crystal; symmetry; system; expt.; method; remark; resistivity at 300 K [μΩ cm]
YZrTe; P4/nmm; using the ScZrTe cell parameters; -; DFT (PBEsol); -; 22
YPt2Li; I4/mmm; using the YPt2Cu cell parameters; -; DFT (PBEsol); -; 18
AgNi2InSb; P3m1; using the CoNi2InSb cell parameters; -; r2SCAN meta-GGA; -; 8
Sc2Zn3Ge; R-3m; -; -; DFT (PBEsol); -; 27
Y2ZrAl6; P6/mmm; -; -; DFT (PBEsol); -; 17
In2NiCu; P4/mmm; on the lattice of Mg2NiCu; -; r2SCAN meta-GGA; -; 6
B2 PdAl; Pm-3m; -; -; r2SCAN meta-GGA; -; 7
RhNi; P4/mmm; -; Ni0.5Rh0.5 (alloy, Fm-3m): resistivity 40.9 μΩ cm; DFT (PBEsol); -; 7
Sc3C2; P-3m1; -; -; DFT (PBEsol); doubtful; 77
Mo2IrNi; Pmm2; -; -; DFT (PBEsol); -; 15
CaHf2Ir2; I4/mmm; -; -; DFT (PBEsol); -; 28
MgLa2Al; P4/mmm; -; -; DFT (PBEsol); -; 101
ZrPd2Cu; I4/mmm; -; -; r2SCAN meta-GGA; -; 11
Au4CuSi; P4/mmm; -; -; DFT (PBEsol); doubtful: the k-mesh, or the interpolation on it, may be too coarse; 12
Ti4GaN2S; P-6m2; using the Ti4GaC2S cell parameters; -; r2SCAN meta-GGA; -; 39
BaMg2AgSi; I4mm; -; -; DFT (PBEsol); -; 20
ScPdGa; Cmcm; -; -; r2SCAN meta-GGA; -; 30
Au2Pd2In; C2/m; on the lattice of Au2Cu2In; -; DFT (PBEsol); -; 4
Hf2Ge; I4/mcm; +4.5% uniaxial deformation along [100], cell otherwise fixed; unstrained Hf2Ge (I4/mcm): resistivity 40 μΩ cm (polycrystal, 293 K, four-probe); r2SCAN meta-GGA; -; 28
Hf2RuNi; P4/mmm; -; -; DFT (PBEsol); -; 34
SrCa2Au; P4mm; -; -; r2SCAN meta-GGA; -; 18
WCuAl4; I4/mmm; -; -; r2SCAN meta-GGA; -; 10
Hf4AgZn; P4/mmm; -; -; r2SCAN meta-GGA; -; 41
MoP; P-6m2; shear strain of +0.75% between the [11-20] and [1-100] directions; -; DFT (PBEsol); -; 10